U2Pd2Sn (P4/mbm): theory against experiment

Band gap: calculated: LDA 0.00 eV; HSE06 0.00 eV; MS-PBEl 0.00 eV; GAM 0.00 eV; BLYP 0.00 eV; PBEsol+SOC 0.00 eV; HSE12 0.00 eV; PBEsol 0.00 eV; r2SCAN 0.00 eV | lab: 0 eV (a metal, no gap)
Lattice constant c: calculated: PBEsol 3.815 Å | lab: 3.785 Å (X-ray diffraction)
Lattice constant a: calculated: PBEsol 7.43 Å | lab: 7.603 Å (X-ray diffraction)